Crystal & Space group & Theory & Compression modulus [GPa] & experiment \\
\hline
Mg$_{2}$Ga$_{2}$S$_{5}$ & P-3m1, #164 & r²SCAN+rVV10 & 47 & - \\
LiGa$_{2}$AsSe$_{2}$ & I-4m2, #119 & r²SCAN & 48 & - \\
Bi$_{4}$Se$_{3}$S$_{3}$ & Pmc2$_{1}$, #26 & r²SCAN+rVV10 & 36 & - \\
Hf$_{6}$In$_{2}$N & P-3m1, #164 & r²SCAN & 128 & - \\
BCTSe (BaCu$_{2}$SnSe$_{4}$) & Ama2, #40 & r²SCAN & 41 & - \\
NiTeO4 & P21/c & r²SCAN+U & 164 & - \\
Re$_{3}$Co & P6$_{3}$/mmc, #194 & r²SCAN & 354 & - \\
strontium metasilicate (SrSiO$_{3}$) & P-1, #2 & r²SCAN & 74 & SrSiO3 (Pm-3m): bulk modulus 211 GPa (diamond-anvil cell P-V data) \\
RuAsTe & P2$_{1}$/c, #14 & r²SCAN & 131 & - \\
Ag2CdSiS4 & Pc & r²SCAN+rVV10 & 63 & - \\
LaNi2B2 & I4/mmm & r²SCAN & 124 & - \\
FeCoB$_{2}$ & Pmc2$_{1}$, #26 & r²SCAN & 278 & - \\
Sc$_{3}$Sn$_{7}$ & Cmmm, #65 & r²SCAN & 67 & - \\
SrNb2O4 & Pbcm & r²SCAN+rVV10 & 164 & - \\
Cr$_{2}$GeTeO$_{8}$ & Cmmm, #65 & r²SCAN+U & 228 & - \\
Sc$_{4}$Mg$_{3}$Zn & P4/mmm, #123 & r²SCAN & 57 & - \\